GGA-PBE run on MgLi2Sn (#225) finished: heat of formation = -0.34 eV/atom
GGA-PBE run on Li2TaNbO6 (C2), +1% uniaxial strain along [010] finished: directionally averaged hole effective mass (harmonic mean) = 1.570 m_0, strain energy per atom = 0.459 meV per atom, uniaxial tensile stress (negative in compression) = 1.562 GPa
GGA-PBEsol run on InBSb2 (#115), +3% axial strain in the [001] direction (remark: doubtful) finished: D(E) averaged from about 0.2 eV below to about 0.2 eV above EF = 0.178 states/eV per atom
LDA run on WMoSe4 (P-6m2), +1.6% biaxial strain in the (0001) plane finished: directionally averaged hole effective mass (harmonic mean) = 0.787 m_0, strain energy per atom = 6.841 meV per atom, average in-plane stress (tensile positive) = 3.651 GPa
GFN1-xTB (tight binding) run on GeSi2 (#12), (001)-plane biaxial strain: +3%, cell clamped out of plane finished: strain energy per atom = 21.11 meV per atom, average in-plane stress (tensile positive) = 4.480 GPa
RPBE run on NiAl2 (#71) finished: mean atomic volume = 13.6 Å3/atom
LDA run on Sn4S5Se3 (#160), biaxially strained by -0.8% in the (0001) plane finished: mean atomic volume = 23.4 Å3/atom
GGA-PBE run on SnBi (I-4m2) finished: min. optical phonon freq. at Γ (imag. as negative) = 39.15 cm⁻¹
LDA run on rock-salt TiN (Fm-3m) finished: ρ = 5.650 g/cm³, average nearest-neighbour interatomic distance = 2.087 Å, a = 4.174 Å, ⟨d⟩ from the Ti site to its 6 NNs = 2.087 Å; vs measured: density = 5.43 g/cm³ (face-centred cubic), a = 4.24 Å (cubic, 298 K)
PET-MAD-S 1.6 (machine-learned potential) run on ScBAlN3 (#156) (remark: without LO-TO splitting) finished: ω_max(Γ) = 778 cm⁻¹
r2SCAN+D3(BJ) run on Bi8Te9 (#166) finished: a = 4.414 Å, c-axis length = 105.7 Å, ρ = 7.880 g/cm³, average nearest-neighbour interatomic distance = 3.094 Å, minimum distance from Te to its nearest neighbors = 3.059 Å, maximum distance from Te to its first-shell neighbors = 3.265 Å; vs measured: a = 4.41, c = 103 Å
r²SCAN run on TiP2S6 (#43) finished: computed band-gap energy = 1.67 eV
GGA-PBEsol run on Pb3STe2 (#139), -2.4% axial strain in the [001] direction finished: strain energy per atom = 7.976 meV per atom, uniaxial tensile stress (negative in compression) = -3.586 GPa
GGA-PBEsol run on PtPdS4, sheet, biaxial in-plane strain ε = +1.5% finished: CBM depth below vacuum = 5.20 eV
HSE06@PBE run on silica (#9), -1.5% axial strain in the [100] direction finished: computed band-gap energy = 7.37 eV; vs measured: unstrained SiO2 (phase not stated): band gap = 9.0 eV (indirect)
PET-OMAD-S (machine-learned potential) run on CGeSi14 (#111) finished: bulk modulus = 96 GPa
PBE+D3+SOC run on Ga4As3P (#8), biaxially strained by -1% in the (001) plane finished: computed smallest direct gap = 0.743 eV; vs measured: Ga4As3P (alloy, F-43m): band gap = 1.72 eV (film, photoluminescence)
LDA run on LuGaO3 (P63/mmc), +1% biaxial strain in the (0001) plane finished: computed smallest direct gap = 2.752 eV
GGA-PBEsol run on InGa3B2P6 (#115) finished: electron band mass = 0.27 m_0
LDA run on ScInGa2O6 (Cm), +1% biaxial strain in the (001) plane finished: computed band-gap energy = 1.63 eV
GGA-PBE run on Ti2V2Si3Sn (Pm), on the lattice of Ti2V2Si3Ge finished: D(E) averaged from about 0.2 eV below to about 0.2 eV above EF = 0.687 states/eV per atom
optB88-vdW run on Mg2CdHg3O6 (#156) (remark: doubtful: it includes the strain energy of another functional's geometry) finished: heat of formation = -1.52 eV/atom
SevenNet-l3i5 (machine-learned potential) run on La3ScO6 (#146) finished: mean atomic volume = 16.0 Å3/atom
GGA-PBEsol run on Pd2NiPtGe4 (#6), biaxially strained by -3% in the (100) plane finished: a = 5.824 Å, unit-cell parameter b = 3.471 Å, c-axis length = 5.897 Å, ρ = 10.55 g/cm³, average nearest-neighbour interatomic distance = 2.432 Å, minimum distance from Ni to its nearest neighbors = 2.399 Å
GGA-PBEsol run on 15R-zinc sulphide (#160) finished: energy relative to the P63mc (form 1) phase = -0.28 meV per atom
GGA-PBE run on TiO2 (C2221) finished: electron band mass = 1.03 m_0; vs measured: TiO2 (anatase, I41/amd): electron mass = 1 m_e (single crystal)
revPBE run on zirconium monoarsenide (#216) finished: heat of formation = -0.47 eV/atom
GGA-PBEsol run on 2H-silicon carbide finished: computed band-gap energy = 2.12 eV; vs measured: band gap = 3.3 eV (2H, 298 K, indirect, approximate)
HSE06@PBE run on W2Se3S (#8), (001)-plane biaxial strain: +2.4%, cell clamped out of plane finished: computed band-gap energy = 1.19 eV
r²SCAN run on AlTaO4 (Cm), on the lattice of VTaO4 finished: computed smallest direct gap = 3.858 eV
PBE+D3(BJ) run on W4SSe7 (#6), sheared by +3.6% between the [010] and [001] axes (remark: doubtful) finished: electron band mass = 0.46 m_0
PBEsol+D3(BJ) run on SnGeO4 (Cmmm), -2% biaxial strain in the (001) plane finished: min. optical phonon freq. at Γ (imag. as negative) = -39.11 cm⁻¹